DFT results

compound & space group & system & experiment & functional & remark & result \\
\hline
SnSi5C6 & P3m1 & - & - & PET-MAD-S 1.6 (machine-learned potential) & - & elastic stiffness constant C44 125.1 GPa; Poisson's ratio (Hill) 0.194; Vickers hardness predicted by an empirical model 22.82 GPa; longitudinal wave speed cL in a polycrystal 9.904 km/s; transverse wave speed cT in a polycrystalline solid 6.103 km/s; Debye temperature from elastic constants 893.5 K \\
divanadium pentoxide (V₂O₅) & - & sheet, ε_biax = +1.5% in plane & - & HSEsol & - & electron affinity 7.00 eV \\
B2NAs & P-6m2 & - & - & GFN1-xTB (tight binding) & doubtful: it relaxed to a cell whose proportions differ from the given one's by over 8% & atomic volume 12.3 Å³ per atom \\
ordered Si₀.₅Sn₀.₅ & No. 44 & - & - & HSEsol & - & calculated Eg (direct) 0.264 eV \\
ordered ZnSe₀.₅Te₀.₅ & No. 160 & - & - & DFT (LDA) & - & elastic stiffness constant C33 105.0 GPa; elastic stiffness constant C44 21.31 GPa; Poisson's ratio (Hill) 0.324; longitudinal wave speed cL in a polycrystal 4.085 km/s; transverse wave speed cT in a polycrystalline solid 2.083 km/s; Debye temperature from elastic constants 237.7 K \\
CrHf4NbN6 & P-3m1 & - & - & PET-OMat-S (machine-learned potential) & - & formation enthalpy -1.45 eV per atom \\
Mo₅HfN₆ & No. 187 & - & - & DFT (PBE) & - & atomic volume 10.5 Å³ per atom \\
ordered Si₀.₅Ge₀.₅ & No. 166 & - & Si0.5Ge0.5 (alloy, amorphous): optical gap 1.45 eV (film, hydrogenated a-Si,Ge:H, about 50 at.% Ge, glow discharge, Tauc plot) & DFT (PBE) & - & calculated energy band gap 0.39 eV \\
cubic gallium monoarsenide & - & under 4 GPa pressure & GaAs (F-43m) at ambient pressure: volume 22.59 Å³/atom (diffraction) & MACE-MPA-0 (machine-learned potential) & - & atomic volume 22.4 Å³ per atom \\
KNaCr2Se4 & C2/m & spins alternating (100) planes & - & vdW-DF-cx & - & atomic volume 22.0 Å³ per atom \\
CSi₇ & No. 146 & uniaxial strain ε = -1% along [112̄0] & - & MACE-MPA-0 (machine-learned potential) & - & atomic volume 15.8 Å³ per atom \\
MoZrSiGe & No. 47 & under 6 GPa pressure & - & DFT (PBE) & - & calculated energy band gap 0.00 eV \\
SnLi₂TeO₆ & No. 146 & - & - & DFT (PBE) & - & εs 14.9 \\
Sb₄S₃SeTe₂ & - & sheet, uniaxially strained in-plane by +2.4%, normal to a shortest lattice vector & - & DFT (PBEsol) & - & calculated Eg (direct) 0.984 eV \\
MoVCSi & No. 156 & - & - & DFT (LDA) & - & formation enthalpy -0.24 eV per atom \\
hexagonal germanium(IV) oxide & - & - & band gap 6.6 eV (hexagonal, quartz type) & LDA (VWN) & - & calculated Eg (direct) 3.150 eV \\